First-principles data

vdW-DF-cx run on orthorhombic ZrTa3S8 (Pmma) finished: volume = 19 Å³ per atom
DFT (r2SCAN) run on cubic In3S4 (Fd-3m) finished: phonon-limited resistivity at 300 K along the best direction in r2SCAN = 145.25 μΩ cm, ratio of the highest to the lowest resistivity by direction in r2SCAN = 1.00, phonon-limited resistivity at 77 K by Ziman's formula in r2SCAN = 27.90 μΩ cm, rise of the phonon-limited resistivity with temperature at 300 K in r2SCAN = 0.352 % per K, Drude lifetime of the electrons at 300 K in r2SCAN = 2.7 fs, plasma energy in r2SCAN = 3.55 eV
Boltzmann equation in r2SCAN run on MgAlIrS4 (Imma), temperature: 300 finished: mean lattice thermal conductivity in r2SCAN at 300 K = 18.2 W/(m K), lattice thermal conductivity in its worst direction at 300 K by the Boltzmann equation in r2SCAN = 14.99 W/(m K), ratio of the best direction's lattice thermal conductivity to the worst's at 300 K by the Boltzmann equation in r2SCAN = 1.55, mean width of the phonons, as a share of their frequency, at 300 K by the Boltzmann equation in r2SCAN = 0.65 %, share of the lattice thermal conductivity that is tunnelling between modes at 300 K by the Boltzmann equation in r2SCAN = 1.19 %
DD-RSH-CAM run on tetragonal magnesium cyanamide (I-42d) finished: calculated excess of the least direct gap over the band gap by DD-RSH-CAM = 0.00 eV
DFT (r2SCAN) run on hexagonal Ti3BeB4C (P-6m2) finished: resistivity at 300 K of a square wire 8 nm wide in r2SCAN = 36.3 μΩ cm
DFT (r2SCAN) run on rhombohedral La3Y9Sc7Ga12SbO48 (R3) finished: volume = 13 Å³ per atom
DFT (r2SCAN) run on tetragonal Cr3N2 (I4/mmm) finished: calculated band gap = 0.0 eV
AMSET, without screening, in r2SCAN with spin-orbit coupling run on monoclinic MgCd2ZnSb4 (P2_1), temperature: 600, carriers: electrons, doping: 19 finished: mobility of electrons at 600 K by AMSET = 149 cm²/(V s), Seebeck coefficient with 10¹⁹ electrons per cm³ at 600 K by AMSET = -367 μV/K, peak power factor with electrons at 600 K by AMSET = 56.8 μW/(cm K²)
hybrid DFT (HSE06) run on rhombohedral LuBiO3 (R-3) finished: net moment = 0.0 μB per atom
DFT (r2SCAN) run on orthorhombic Cs3GaSb2 (Immm), (110) surface plane finished: surface energy = 0.1 J/m²
DFT (r2SCAN) run on BaMgMo3O8 (P63mc) finished: volume = 15 Å³ per atom
DFT (r2SCAN) run on Sc2Mg12N3 (R-3m) finished: net moment = 0.0 μB per atom
r2SCAN+U run on orthorhombic Sr3AgCu2O6 (Cmcm) finished: energy of formation = -1.9 eV per atom
r2SCAN+U run on tetragonal La3YCr4O16 (P-4) finished: energy of formation = -2.8 eV per atom
hybrid DFT (HSE06) run on 4H-AlN (P63mc) finished: highest vibration at Γ, without the longitudinal shift, in HSE06 = 859 cm⁻¹, scattering efficiency of the strongest Raman line above 50 cm⁻¹ in HSE06 = 25.4 10⁻⁹ per cm and steradian, scattering efficiency of all the Raman lines above 50 cm⁻¹, longitudinal ones aside, in HSE06 = 84.3 10⁻⁹ per cm and steradian, share of the strongest Raman line in the spectrum's area, in HSE06 = 30 %, frequency of the strongest Raman line in HSE06 = 662 cm⁻¹ [experiment: AlN (F-43m): highest zone-centre phonon = 646 cm⁻¹ (film, infrared spectroscopic ellipsometry)]
DFT (PBEsol) run on Ti2WRe (Fm-3m), (331) surface finished: surface energy = 2.9 J/m²